Q: What does DFT-PBEsol give for Ga$_2$SbAs (#156) (P3m1 order with 12% unlike pairs)?
A: The atomic volume is 25.6 Å³/atom.

Task: estimate the EAM (force field) result for TiMoCo (#46) (-1.2% biaxial strain in the (100) plane).
Answer: atomic volume 14.7 Å³/atom

Q: What does CHGNet 0.3.0 (machine-learned potential) give for CaCu5-type lanthanum pentanickel?
A: The atomic volume is 14.2 Å³/atom.
When it is measured, the volume is 14.42 Å³/atom (diffraction).

Task: estimate the DFT (r2SCAN) result for Hf$_3$TiAl$_2$C$_2$ (#156) (-1.5% biaxial strain in the (10-10) plane).
Answer: atomic volume 15.5 Å³/atom

Q: What does PET-OMat-S (machine-learned potential) give for Ti$_2$Ag (#139) (at 3 GPa)?
A: The atomic volume is 16.9 Å³/atom.

Q: What does PET-MAD-S 1.6 (machine-learned potential) give for GeSi$_2$N$_4$ (#11) (-1.6% biaxial strain in the (001) plane)?
A: The atomic volume is 10.8 Å³/atom.

Task: estimate the PBE+D3(BJ) result for CdSnS$_2$ (#160) (+1.5% uniaxial strain along [1-100]).
Answer: atomic volume 27.0 Å³/atom

Task: estimate the EAM (force field) result for TaWCo$_4$ (#216).
Answer: atomic volume 12.9 Å³/atom

Q: What does PET-MAD-S 1.6 (machine-learned potential) give for LaLuAl$_2$O$_6$ (#155) (+1.2% biaxial strain in the (0001) plane)?
A: The atomic volume is 10.6 Å³/atom.

Q: What does DFT-PBEsol give for C15 CaAl$_2$?
A: The atomic volume is 21.0 Å³/atom.
In the lab, it shows a volume of 21.49 Å³/atom (diffraction).

Q: What does DFT-PBE give for GaVGe2 (P3m1)?
A: The atomic volume is 18.6 Å³/atom.

Task: estimate the DFT (r2SCAN) result for CdZn$_3$S$_2$Se$_2$ (#160).
Answer: atomic volume 22.5 Å³/atom

Q: What does DFT-PBEsol give for CdMg4O5 (I-4m2) (-2.4% biaxial strain in the (001) plane)?
A: The atomic volume is 12.5 Å³/atom.

Q: What does rSCAN give for ZrTi$_2$Si$_2$Ge (#65) (+0.75% uniaxial strain along [100])?
A: The atomic volume is 16.2 Å³/atom.

Task: estimate the DFT-PBEsol result for VTi$_3$Si$_2$Ge$_2$ (#47).
Answer: atomic volume 14.6 Å³/atom

Q: What does SevenNet-l3i5 (machine-learned potential) give for ZrNb$_3$C$_2$N$_2$ (#156)?
A: The atomic volume is 11.5 Å³/atom.

Q: What does DFT-PBE give for La2Co2Cd (P4/mbm)?
A: The atomic volume is 22.6 Å³/atom.

Task: estimate the DFT-PBEsol result for ScYN$_2$ (#166).
Answer: atomic volume 12.7 Å³/atom

Task: estimate the MACE-MPA-0 (machine-learned potential) result for TaNb$_4$N$_5$ (#38) (+0.8% biaxial strain in the (010) plane).
Answer: atomic volume 11.0 Å³/atom

Q: What does DFT-PBE give for Y$_2$CoAl$_8$ (#123)?
A: The atomic volume is 18.1 Å³/atom.

Q: What does DFT-PBE give for Mg$_7$V (#225) (remark: not the ground state)?
A: The atomic volume is 21.6 Å³/atom.

Q: What does GFN1-xTB (tight binding) give for Cu$_2$HgBr$_4$ (#121)?
A: The atomic volume is 28.4 Å³/atom.

Task: estimate the DFT-PBEsol result for CuMnSe$_2$ (#156).
Answer: atomic volume 22.0 Å³/atom

Task: estimate the MACE-MPA-0 (machine-learned potential) result for TaBiSb$_2$O$_{10}$ (#6).
Answer: atomic volume 15.1 Å³/atom